Computed values

Crystal, Space group, Case, Functional, Volume [Å³ per atom], measured
HoPtCuSi₂, "P4/nmm, #129", -, DFT-PBEsol, 16.1, -
ZnGe₃AsF, "Imma, #74", -, hybrid DFT (HSE06), 20.8, -
Mg₂Pt₂SnSi, "I4̄2d, #122", -, DFT (r2SCAN), 19.0, -
KLuSnO4, Pnma, -, r2SCAN+rVV10, 13.5, -
IF₅, "P4, #75", -, vdW-DF-cx, 26.5, IF5 (C2/c): volume 15.91 Å³/atom (diffraction)
Ba3O(CO4), Pnma, -, DFT (r2SCAN), 15.9, -
ErIr₂Si₂, "I4/mmm, #139", -, DFT (r2SCAN), 16.2, -
LaZrN₂, "R3̄m, #166", -, DFT (r2SCAN), 14.6, -
SmCo2B2, C2/c, -, DFT (r2SCAN), 12.1, -
Pt4TlAs4P2, C2/c, -, DFT (r2SCAN), 18.8, -
LaCCl, C2/m, -, r2SCAN+rVV10, 23.1, -
HgGaIO6, P312, -, r2SCAN+rVV10, 12.4, -
LuSF, "P3̄m1, #164", -, DFT (r2SCAN), 18.3, LuSF (R-3m): volume 18.72 Å³/atom (diffraction)
LaCu₄Al₈, "I4/mmm, #139", -, DFT (r2SCAN), 15.5, -
Gd₃O₄I, "R3̄m, #166", -, BEEF-vdW, 18.9, -
ordered Hg₀.₅Zn₀.₅, "R3̄m, #166", -, r2SCAN+rVV10, 19.1, -
Yb, "Fm3̄m, #225", -, r2SCAN+rVV10, 34.0, Yb (P63/mmc): volume 41.63 Å³/atom (diffraction)
TmMgPt, "P6̄2m, #189", -, DFT (r2SCAN), 20.4, -
BaMgGa₂C₆, "P6mm, #183", -, DFT (r2SCAN), 14.5, -
Ni₂Si, "P6̄2m, #189", without spin polarization, DFT (r2SCAN), 10.7, Ni2Si (P63/mmc): volume 10.51 Å³/atom (diffraction)
WAl₁₂, "Im3̄, #204", -, DFT (r2SCAN), 16.5, -
La₂NiIr, "Fm3̄m, #225", -, DFT (r2SCAN), 22.6, -
BaHF, F-43m, -, vdW-DF-cx, 19.8, -
ordered Mg₀.₂₅Cd₀.₇₅S, "P4̄3m, #215", -, BEEF-vdW, 29.7, -